Calculated properties

crystal; symmetry; system; method; result; experiment
ordered CdSe0.5Te0.5; R3m; +1% (0001) biaxial strain; bond-order (force field); mean atomic volume 31.0 Å3/atom; -
antiperovskite Na3OCl; -; -; PET-OMAD-S (machine-learned potential); mean atomic volume 18.1 Å3/atom; volume 18.18 Å³/atom (diffraction)
PbFe2SrO6; P4/mmm; -; r2SCAN meta-GGA; "mean density of states in a window of roughly ±0.2 eV centred on EF 0.150 states/eV per atom; DOS spin polarization near EF 35.03 %; largest local spin magnetic moment μ_spin 3.368 Bohr magnetons"; -
MoPbO5; Amm2; fixed SnMoO5 cell; GGA-PBEsol; "mean nearest-neighbor separation 1.900 Å; average distance from the Pb site to its 5 nearest neighbors 2.074 Å"; -